First-principles data

Rb$_2$Sr$_2$Ca$_5$ (#129) was studied in hybrid DFT (HSE06), where its computed band gap equals 0.00 eV.
Within hybrid DFT (HSE06), Ca$_8$MgCd$_3$As$_4$Te$_6$ (#164) is found to have a computed band gap of 1.79 eV.
V$_{14}$Mo$_{14}$PoO$_{76}$ (#146) was studied in r2SCAN+rVV10, where its computed band gap equals 0.58 eV.
When Mg2SiO4 (forsterite, Pnma) is measured, the optical gap is 7.5 eV (single crystal, onset of absorption, possibly excitonic, band gap may be higher, optical transmission). wadsleyite (Mg$_2$SiO$_4$) (#74) was studied in hybrid DFT (HSE06), where its computed band gap equals 6.63 eV.
Within r2SCANh, TlZn$_7$Be$_6$PS$_{13}$ (#146) is found to have a computed band gap of 2.49 eV.
Within hybrid DFT (HSE06), CaSn$_2$O$_3$ (#62) is found to have a computed band gap of 2.11 eV.
Within DFT (r2SCAN), VCoNi$_2$ (#63) is found to have a computed band gap of 0.00 eV.
Zn$_{16}$GaZr$_{18}$N$_{36}$ (#156) was studied in DFT (r2SCAN), where its computed band gap equals 0.00 eV.
Within HSE06 with spin-orbit coupling, Li$_7$GaNb$_8$O$_{16}$ (#164) is found to have a computed band gap of 1.88 eV.
Within hybrid DFT (HSE06), Ca$_2$MnN$_2$ (#12) is found to have a computed band gap of 0.65 eV.
Within DFT (r2SCAN), ScTaAl$_2$ (#123) is found to have a computed band gap of 0.00 eV.
GdHf$_3$Ti$_8$O$_{23}$Cl (#1) was studied in hybrid DFT (HSE06), where its computed band gap equals 4.79 eV.
LiBa$_2$Mg$_2$Al$_5$N$_8$ (#2) was studied in hybrid DFT (HSE06), where its computed band gap equals 3.60 eV.
Within hybrid DFT (HSE06), Mo$_7$S$_{13}$ (#51) is found to have a computed band gap of 0.00 eV.
Within DFT (r2SCAN), YCu$_4$O$_8$ (#2) is found to have a computed band gap of 0.00 eV.
KLiAgSbS$_4$ (#82) was studied in an optimally tuned hybrid with spin-orbit coupling, where its computed band gap equals 3.00 eV.
Within hybrid DFT (HSE06), Mg$_{11}$Ga$_{18}$S$_{36}$ (#1) is found to have a computed band gap of 3.63 eV.
Within hybrid DFT (HSE06), Cu$_2$Mg$_7$O$_9$ (#139) is found to have a computed band gap of 3.15 eV.
CsLiMg$_2$O$_3$ (#40) was studied in GW (G₀W₀@r2SCAN), where its computed band gap equals 5.91 eV.
KLa4In2N3 (P21/m) was studied in DFT (r2SCAN), where its computed band gap equals 0.00 eV.
KCaSCl (#62) was studied in DFT (r2SCAN), where its computed band gap equals 3.80 eV.
Ag2HgSiSeS3 (Cm) was studied in hybrid DFT (HSE06), where its computed band gap equals 1.34 eV.
Experiment gives GeAs (monoclinic layered, C2/m) a band gap of 0.8 eV (single crystal, 77 K, scanning tunnelling spectroscopy). Within hybrid DFT (HSE06), GeAs (#160) is found to have a computed band gap of 0.00 eV.
Experimentally, ZrNiSn (half-Heusler, F-43m) has a band gap of 0.45 eV (single crystal, optical reflectivity with Kramers-Kronig analysis). ZrNiSn (#62) was studied in DFT (r2SCAN), where its computed band gap equals 0.00 eV.